First-principles data

Compound & Space group & Case & Theory & Remark & Result & experiment \\
\hline
CdHg$_{3}$Te$_{3}$Se & Cm, no. 8 & - & DFT (LDA) & - & enthalpy of formation -0.22 eV per atom & - \\
molybdenum aluminum germanide (Mo$_{6}$AlGe) & Pm-3, no. 200 & - & DFT (LDA) & - & polycrystalline transverse sound velocity 3.735 km/s; Θ$_{D}$ (elastic) 507.9 K & - \\
Lu2S2O6ClF & Pm & - & DFT (r2SCAN) & - & mean atomic volume 17.6 Å^3/atom & - \\
RbCl & P63/mmc & - & RPA@r²SCAN & - & enthalpy of formation -2.22 eV per atom & RbCl (B1, Fm-3m): formation enthalpy -435.4 kJ/mol, or -2.256 eV/atom (298.15 K) \\
intermetallic BaMgGaSn$_{2}$ & I-4m2, no. 119 & - & PET-MAD-S 1.6 (machine-learned potential) & - & K$_{0}$ 42 GPa & - \\
Ti3MoC3N & Amm2 & - & DFT (r2SCAN) & - & room-temperature resistivity 34.5 μΩ cm & - \\
Ga$_{4}$Al$_{4}$TeSe$_{7}$ & P3m1, no. 156 & uniaxial [11-20] strain of +2%, laterally clamped & PET-MAD-S 1.6+D3(BJ) (machine-learned potential) & - & lowest optical phonon frequency at Γ (imaginary shown as negative) 11.45 cm⁻¹ & - \\
bismuth indium sulfide (BiInS$_{3}$) & Cmc2$_{1}$, no. 36 & - & HSE06+D3(BJ) & - & effective mass of electrons 0.54 m_0 & - \\
intermetallic BaAg$_{2}$Sn$_{2}$ & I4/mmm, no. 139 & -0.75% isotropic strain within the (100) plane & hybrid DFT (HSE06) & - & mean atomic volume 26.9 Å^3/atom & unstrained BaAg2Sn2 (I4/mmm): volume 26.26 Å³/atom (diffraction) \\
In$_{3}$Ga$_{3}$As$_{4}$P$_{2}$ & P3m1, no. 156 & - & r²SCAN+D3(BJ)-ATM+SOC & doubtful: the gap is so narrow that the bands may be inverted & orientationally averaged effective hole mass (harmonic average) 0.116 m_0 & - \\
cesium lanthanum lutetium sulfide (Cs$_{3}$LaLu$_{2}$S$_{6}$) & Cm, no. 8 & - & DFT (PBEsol) & - & Θ$_{D}$ (elastic) 229.0 K & - \\
intermetallic MnGa$_{4}$ & Im-3m, no. 229 & -1% isotropic strain within the (001) plane & DFT (LDA) & - & magnetic moment 0.00 μ_B/atom & - \\
Ga$_{2}$BN$_{2}$P & Imm2, no. 44 & +1% uniaxial strain parallel to [001] & hybrid DFT (HSE06) & - & calculated lowest direct band-gap energy E$_{dir}$ 2.357 eV & - \\
KNaLi$_{2}$Be$_{4}$SbP$_{3}$ & Cm, no. 8 & - & hybrid DFT (HSE06) & - & calculated band gap E$_{g}$ 1.20 eV & - \\
Zr$_{2}$N$_{2}$Se & P6$_{3}$/mmc, no. 194 & -0.5% isotropic strain within the (0001) plane & HISS & - & lowest optical phonon frequency at Γ (imaginary shown as negative) 74.12 cm⁻¹ & - \\
TiAlCo4 & F-43m & - & DFT (PBEsol) & - & spin polarization around the Fermi energy -28.86 %; Voigt–Reuss–Hill shear modulus 103.9 GPa; polycrystalline Young's modulus (Hill) 260.7 GPa; C11 280.1 GPa; C12 125.3 GPa; C44 126.6 GPa & - \\
MgCd$_{2}$ZnSO$_{3}$ & Pm, no. 6 & - & hybrid DFT (HSE06) & - & crystallographic density D$_{x}$ 5.178 g/cc; average nearest-neighbour interatomic distance 2.078 Å; a-axis lattice constant 5.644 Å; cell length b 3.592 Å; unit-cell parameter c 6.243 Å; lattice parameter β (conventional cell) 91.20 ° & - \\
InB4NAs4 & R3m & - & DFT (PBEsol) & - & Voigt–Reuss–Hill shear modulus 97.57 GPa; polycrystalline Young's modulus (Hill) 235.0 GPa; C11 285.5 GPa; C12 60.06 GPa; C13 46.44 GPa & - \\
sodium niobium selenide (NaNbSe$_{3}$) & R-3, no. 148 & - & SevenNet-0+D3(BJ) (machine-learned potential) & - & enthalpy of formation -0.78 eV per atom & - \\
hexagonal LiIO$_{3}$ & - & +1.6% isotropic strain within the (0001) plane & DFT (PBEsol) & - & E$_{strain}$ 2.024 meV atom⁻¹; ⟨σ$_{∥}$⟩ (tension positive) 1.889 GPa & - \\
silver tantalum sulfide (AgTaS$_{3}$) & Cmcm, no. 63 & - & hybrid DFT (HSE06) & doubtful & calculated lowest direct band-gap energy E$_{dir}$ 0.850 eV & - \\
CdZn$_{3}$S$_{2}$Se$_{2}$ & Pm, no. 6 & - & DFT (r2SCAN) & - & effective mass of electrons 0.15 m_0 & - \\
intermetallic Pd$_{2}$Au$_{3}$In$_{3}$ & P-62m, no. 189 & - & PET-OMat-S (machine-learned potential) & - & Voigt–Reuss–Hill shear modulus 32.53 GPa; polycrystalline Young's modulus (Hill) 88.28 GPa; C11 166.7 GPa; C12 94.37 GPa; C13 82.98 GPa; C33 107.2 GPa & - \\
YCuOSe & P4/nmm, no. 129 & 5 GPa & mBEEF & - & mean atomic volume 15.6 Å^3/atom & - \\
calcium tin sulfide (CaSn$_{2}$S$_{3}$) & I4/mmm, no. 139 & +1.5% uniaxial strain parallel to [100] & DFT (LDA) & - & mean atomic volume 22.8 Å^3/atom & - \\
Na2CaHfTe4 & P2/m & at 8 GPa & PET-MAD-S 1.6 (machine-learned potential) & - & lowest optical phonon frequency at Γ (imaginary shown as negative) 44.15 cm⁻¹ & - \\
intermetallic Rh$_{2}$In$_{2}$Sn & P-3m1, no. 164 & -1.5% isotropic strain within the (0001) plane & DFT (r2SCAN) & - & electronic density of states near the Fermi level (within about 0.2 eV) 0.392 states/eV per atom; E$_{strain}$ 6.405 meV atom⁻¹; ⟨σ$_{∥}$⟩ (tension positive) -3.610 GPa & - \\
tungsten tantalum niobium carbide (WTaNb$_{2}$C$_{2}$) & P3m1, no. 156 & - & WC & doubtful: it includes the strain energy of another functional's geometry & enthalpy of formation -0.49 eV per atom & - \\
intermetallic LaAu$_{4}$In & F-43m, no. 216 & - & DFT (r2SCAN) & - & frequency of the highest optical mode at Γ in the computed cell 186.3 cm⁻¹ & - \\
zirconium titanium nitride (ZrTi$_{2}$N) & C2/m, no. 12 & - & PBEsol+DMFT & - & largest long-lived d-shell local moment in the paramagnetic state 0.073 μ_B; largest instantaneous d-shell magnetic moment 1.573 μ_B; ratio of the quasiparticle effective mass to the band mass 1.117 & - \\
CuZn2AlS4 & I-4 & - & hybrid DFT (HSE06) & - & calculated lowest direct band-gap energy E$_{dir}$ 2.978 eV & - \\
CBrN & Pmmn, no. 59 & 2 GPa & HSE06+D3 & - & lowest optical phonon frequency at Γ (imaginary shown as negative) 63.04 cm⁻¹ & - \\